We ran DFT (PBEsol) on elpasolite dipotassium sodium hexafluoroaluminate (-1% (111) biaxial strain) (remark: without LO-TO splitting) and found that its maximum zone-center phonon frequency (no LO-TO splitting) is 582 cm^-1. Experiment gives unstrained K2NaAlF6 (Fm-3m) a highest zone-centre phonon of 590 cm⁻¹ (infrared band).

We ran GFN1-xTB (tight binding) on Ge3C in P-6m2 (remark: without LO-TO splitting) and found that its maximum zone-center phonon frequency (no LO-TO splitting) is 777 cm^-1.

We ran PBE+D3(BJ) on TaBiC2 in P63mc (remark: without LO-TO splitting) and found that its maximum zone-center phonon frequency (no LO-TO splitting) is 743 cm^-1.

When Co6TiGe3Si3 in P3m1 is calculated with MACE-MPA-0 (machine-learned potential) (remark: without LO-TO splitting), the maximum zone-center phonon frequency (no LO-TO splitting) is 415 cm^-1.

When hcp tin in P63/mmc is calculated with DFT (r2SCAN) (remark: without LO-TO splitting), the maximum zone-center phonon frequency (no LO-TO splitting) is 96 cm^-1. In experiments on Sn (β-Sn, I41/amd), the highest zone-centre phonon is 126.6 cm⁻¹ (Γ5 mode, zero-pressure value of fit to pressure data, Raman spectroscopy).

When B2 MgY in Pm-3m is calculated with DFT (PBEsol) (remark: without LO-TO splitting), the maximum zone-center phonon frequency (no LO-TO splitting) is 229 cm^-1.

We ran DFT (PBEsol) on AlInScN3 in Imm2 (remark: without LO-TO splitting) and found that its maximum zone-center phonon frequency (no LO-TO splitting) is 600 cm^-1.

We ran PET-OMat-S+D3(BJ) (machine-learned potential) on HfSSe in C2/m (sheared by +1.2% between the [010] and [100] axes) (remark: without LO-TO splitting) and found that its maximum zone-center phonon frequency (no LO-TO splitting) is 310 cm^-1.

When ordered In0.5Al0.5N in P3m1 is calculated with PET-OMAD-S (machine-learned potential) (remark: without LO-TO splitting), the maximum zone-center phonon frequency (no LO-TO splitting) is 702 cm^-1.

We ran DFT (PBE) on HfO2 (hafnium oxide) in P42/nmc (remark: without LO-TO splitting) and found that its maximum zone-center phonon frequency (no LO-TO splitting) is 651 cm^-1. In experiments on HfO2 (P21/c), the highest zone-centre phonon is 773 cm⁻¹ (Raman scattering).

When LiHS in Ama2 (+2.25% shear strain between [001] and [010]) is calculated with DFT (PBEsol) (remark: without LO-TO splitting), the maximum zone-center phonon frequency (no LO-TO splitting) is 2536 cm^-1.

When HfZrS4 in P-3m1 (-2.4% uniaxial strain along [1-100]) is calculated with PBE+D3(BJ) (remark: without LO-TO splitting), the maximum zone-center phonon frequency (no LO-TO splitting) is 353 cm^-1.

We ran PBE+D3(BJ) on WMoS2Se2 in Pm (-3% biaxial strain in the (001) plane) (remark: without LO-TO splitting) and found that its maximum zone-center phonon frequency (no LO-TO splitting) is 440 cm^-1.

We ran DFT (r2SCAN) on rock-salt ZrN in Fm-3m (remark: without LO-TO splitting) and found that its maximum zone-center phonon frequency (no LO-TO splitting) is 488 cm^-1.

We ran PET-OMAD-S (machine-learned potential) on Cs2PbSnCl6 in P4/mmm (remark: without LO-TO splitting) and found that its maximum zone-center phonon frequency (no LO-TO splitting) is 244 cm^-1.

We ran MACE-MPA-0 (machine-learned potential) on GeSc2Te4 in I-4m2 (remark: without LO-TO splitting) and found that its maximum zone-center phonon frequency (no LO-TO splitting) is 186 cm^-1.

When Al3PAs2 in P3m1 (+1% (0001) biaxial strain) is calculated with DFT (PBEsol) (remark: without LO-TO splitting), the maximum zone-center phonon frequency (no LO-TO splitting) is 422 cm^-1.

We ran PET-OMAD-S (machine-learned potential) on Ge2Bi2Te5 in Cm (remark: without LO-TO splitting) and found that its maximum zone-center phonon frequency (no LO-TO splitting) is 160 cm^-1.

When ordered Ge0.5Si2.5N4 in I-4 is calculated with PET-OMat-S (machine-learned potential) (remark: without LO-TO splitting), the maximum zone-center phonon frequency (no LO-TO splitting) is 921 cm^-1.

We ran MACE-MPA-0 (machine-learned potential) on AlIrBi2O6 in P4/mmm (remark: without LO-TO splitting) and found that its maximum zone-center phonon frequency (no LO-TO splitting) is 725 cm^-1.

When cubic perovskite strontium titanate is calculated with DFT (PBE) (remark: without LO-TO splitting), the maximum zone-center phonon frequency (no LO-TO splitting) is 509 cm^-1. In experiments on it, the highest zone-centre phonon is 546.1 cm⁻¹ (cubic perovskite, single crystal, 300 K, FTIR reflectivity).

We ran PBE+D3(BJ) on Ga4PN3 in P-43m (P = 15 GPa) (remark: without LO-TO splitting) and found that its maximum zone-center phonon frequency (no LO-TO splitting) is 621 cm^-1.

We ran MACE-MPA-0 (machine-learned potential) on CaFeOS in Pmmm (remark: without LO-TO splitting) and found that its maximum zone-center phonon frequency (no LO-TO splitting) is 353 cm^-1.

When PbGe3Se3Te in P4/mmm is calculated with MACE-MPA-0 (machine-learned potential) (remark: without LO-TO splitting), the maximum zone-center phonon frequency (no LO-TO splitting) is 149 cm^-1.